Q: What does SevenNet-l3i5 (machine-learned potential) give for ordered Al1.5In0.5O3 (R3, #146)?
A: The formation enthalpy is -2.60 eV per atom.

Task: estimate the PBEsol result for Ag3Br2I (110) (I4/mmm, #139) (film 8.7 angstroms in thickness).
Answer: VBM depth below vacuum 5.25 eV

Task: estimate the LDA result for a thin film exposing the (010) face of barium aluminum arsenide (Ba2AlAs) (film thickness ~8 Å, plane indexed on the ordered lattice, Ga replacing the outermost Al atoms).
Answer: electronic density of states near the Fermi level (within about 0.2 eV) 0.891 states/eV per atom

Task: estimate the r2SCAN result for the (010) surface of CoNiCu (Imm2) (8.8 Å film).
Answer: computed E_g 0.00 eV

Task: estimate the LDA result for a two-dimensional crystal of titanium sulfide (TiS2) (P-3m1, #164) (5-layer slab).
Answer: electron work function 5.91 eV

Task: estimate the r²SCAN+SOC result for the (11-20) surface of Li4Ag2InBi (R3m) (11.6 Å film) (remark: doubtful: it includes the strain energy of another functional's geometry).
Answer: γ_surf 0.64 J/m2

Q: What does HSE06@PBE give for GeSi5N8 (R-3m)?
A: The computed widest band gap in the vicinity of the Fermi level is 3.707 eV and the computed highest occupied to lowest unoccupied eigenvalue gap is 3.707 eV.

Task: estimate the PBEsol result for Sn5SiGe6 (P3m1, #156).
Answer: formation enthalpy 0.10 eV per atom

Q: What does PBE+rVV10L give for In (001) (I4/mmm, #139) (film 11.6 angstroms in thickness)?
A: The electronic density of states near the Fermi level (within about 0.2 eV) is 0.586 states/eV per atom.

Q: What does PBE give for H_i^0 in ordered Ta0.5Nb0.5P (Cm, #8) (periodic cell with 36 atoms)?
A: The electronic density of states near the Fermi level (within about 0.4 eV) is 0.221 states/eV per atom.

Task: estimate the PBE result for Ge_Sb in ordered In0.5Al0.5Sb (P-4m2, #115) (1/16 substitution).
Answer: length of lattice vector a 4.494 Å, unit-cell edge length c 6.465 Å, average of the 4 shortest interatomic distances from the doping site 2.590 Å and ΔV/V (per-atom volumes) -1.381 %

Task: estimate the PBE result for N_i^0 in shandite In2Co3S2 (periodic cell with 28 atoms).
Answer: electronic density of states near the Fermi level (within about 0.4 eV) 0.559 states/eV per atom

Task: estimate the r2SCAN result for galena (PbS) (Fm-3m) (remark: doubtful: it includes the strain energy of another functional's geometry).
Answer: formation enthalpy -0.70 eV per atom
Experiment gives PbS (Fm-3m) a formation enthalpy of -98 kJ/mol, or -0.508 eV/atom (rock-salt).

Q: What does r²SCAN+SOC give for Ge_Al (next to 6 Al and 6 V) in titanium vanadium aluminum carbide (TiV3Al2C2) (P3m1, #156) (1/8 substitution)?
A: The electronic density of states near the Fermi level (within about 0.4 eV) is 0.510 states/eV per atom.

Task: estimate the PBEsol result for intermetallic TaV4 (110) (C2/m, #12) (film 12.2 angstroms in thickness) (remark: doubtful: it includes the strain energy of another functional's geometry).
Answer: γ_surf 2.67 J/m2

Task: estimate the r2SCAN result for intermetallic NiCuAl3 (11-20) (P-3m1, #164) (film 8.1 angstroms in thickness).
Answer: electron work function 4.80 eV

Q: What does PBEsol give for O_F in cadmium fluoride (CdF2) (I4/mmm, #139) (4.17% O doping, -1.2% biaxial strain in the (001) plane)?
A: The net spin magnetisation per cell is 1 Bohr magnetons and the largest single-site spin moment (m_max) is 0.696 Bohr magnetons.

Task: estimate the r2SCAN result for hafnium vanadium oxide (HfVO4) (Pc, #7).
Answer: largest single-site spin moment (m_max) 1.012 Bohr magnetons

Task: estimate the r²SCAN+D3(BJ) result for a two-dimensional crystal of GeCrTe3 (R-3, #148) (2-layer slab).
Answer: VBM depth below vacuum 5.17 eV

Task: estimate the PBE result for C40 CrSi2 (0001) (film 10.5 angstroms in thickness) (remark: doubtful: it includes the strain energy of another functional's geometry).
Answer: γ_surf 1.87 J/m2

Q: What does HSE06 give for cubic BiNa3 (110) (film 13.4 angstroms in thickness)?
A: The CBM depth below vacuum is 3.49 eV.

Task: estimate the PBE result for the (100) surface of HfZrSiGe (Pmn21) (7.6 Å film).
Answer: computed E_g 0.00 eV

Task: estimate the PBE result for FeB-type TiSi (100) (film 9.8 angstroms in thickness).
Answer: electronic density of states near the Fermi level (within about 0.2 eV) 0.576 states/eV per atom

Q: What does MACE-MPA-0 (machine-learned potential) give for nickel arsenide (Ni2As) (P-62m, #189)?
A: The shear modulus (VRH average) is 17.78 GPa, the Young's modulus (Voigt–Reuss–Hill average) is 51.36 GPa, the elastic constant C11 is 221.2 GPa, the elastic constant C12 is 149.9 GPa, the elastic constant C13 is 139.7 GPa and the elastic constant C33 is 149.9 GPa.

Q: What does PBE give for O substituting for N (site 7 of 7) in YSc3In3N7 (R3m) (4.76% O) (remark: doubtful: the moment doesn't fit the electron count, so bands are partly filled on this k-mesh)?
A: The net spin magnetisation per cell is 0.624 Bohr magnetons and the largest single-site spin moment (m_max) is 0.105 Bohr magnetons.

Task: estimate the optB86b-vdW result for rock-salt ZrN (remark: doubtful: it includes the strain energy of another functional's geometry).
Answer: formation enthalpy -1.99 eV per atom
Experiment gives ZrN (Fm-3m) a formation enthalpy of -372 kJ/mol, or -1.928 eV/atom (298 K).

Task: estimate the r²SCAN+D3(BJ) result for SnPtS4 (C2/m).
Answer: length of lattice vector a 12.85 Å, lattice parameter b 3.599 Å and unit-cell edge length c 6.225 Å

Task: estimate the HSE06@PBE result for ordered Cd0.5Zn0.5Te (I-42d, #122).
Answer: computed E_g 1.52 eV

Task: estimate the PBE result for the (100) surface of TiMo (Cmmm) (4.8 Å film).
Answer: electronic density of states near the Fermi level (within about 0.2 eV) 1.381 states/eV per atom

Q: What does LDA give for V_O^0 (next to 3 Al and 1 Cd) in ordered Zn0.5Cd0.5Al2O4 (F-43m, #216) (pure-element reservoirs, 28-atom supercell) (remark: doubtful: it includes the strain energy of another functional's geometry)?
A: The energy of formation is 5.32 eV.

Q: What does MACE-MPA-0 (machine-learned potential) give for Mo_Se^0 (next to 2 Mo and 1 W) in ordered W0.5Mo0.5Se2 (Pmma, #51) (pure-element reservoirs, 24-atom supercell) (remark: doubtful: it includes the strain energy of another functional's geometry)?
A: The energy of formation is 4.29 eV.

Q: What does vdW-DF give for tin zinc oxide (Sn5ZnO6) (Pmm2, #25) (remark: doubtful: it includes the strain energy of another functional's geometry)?
A: The formation enthalpy is -1.26 eV per atom.